Simulation summary

When BaLu₂Hf₄S₁₂ (P-1) is calculated with DD-RSH-CAM with spin-orbit coupling, the calculated smallest vertical gap relative to the band gap Eg, both from DD-RSH-CAM is 0.52 eV. When CsRuIrSi₂ (I-4m2) is calculated with r2SCAN, the net spin moment is 0.00 Bohr magnetons per atom. When the (10-1) facet of Y₃BiS₆ (P2₁/m) is calculated with r2SCAN, the specific surface energy is 0.47 J/m^2. We ran r2SCAN+U+rVV10 on Cu₁₂Al₁₃SiO₂₇F (Pm) and found that its compression modulus is 136 GPa. When Al₂Te₃ (Cmc2₁) is calculated with HSE06, the net spin moment is 0.00 Bohr magnetons per atom. We ran r2SCAN on VCu (P4/nmm) and found that its formation energy per atom is 0.07 eV per atom. We ran r2SCAN+rVV10 on NaCaGeTeSe₂ (C2/m) and found that its volume is 28.0 Å^3/atom. When KHfTi₂N₄ (R3m) is calculated with r2SCAN, the net spin moment is 0.00 Bohr magnetons per atom. When CoGaS₃ (P-3m1) is calculated with r2SCAN+rVV10, the volume is 17.6 Å^3/atom. When Na₃LuY₂(P₂S₆)₃ (P2₁) is calculated with r2SCAN+rVV10, the net spin moment is 0.00 Bohr magnetons per atom. When ordered LiSrSb₀.₇₅As₀.₂₅ (P6₃/mmc) is calculated with r2SCAN, the calculated electronic band gap is 1.31 eV. We ran HSE06 on BiTaO₄ (P-1) and found that its volume is 13.7 Å^3/atom. In the lab, BiTaO4 (Pnna) shows a volume of 13.72 Å³/atom (diffraction). When the (0001) facet of Ta₂C (P6₃mc) is calculated with PBEsol, the specific surface energy is 2.86 J/m^2. When In₁₇PaMo₂TcO₃₆ (P1) is calculated with r2SCAN, the volume is 12.5 Å^3/atom. We ran r2SCAN on Mg₁₅Hf₁₆OsN₃₂ (P-4m2) (temperature: 300, carriers: holes, doping: 19) and found that its effective polar optical phonon energy is 66 meV and its longitudinal elastic modulus (AMSET input) is 425 GPa. We ran r2SCAN on HfMoC₂ (P6₃/mmc) and found that its volume is 11.2 Å^3/atom.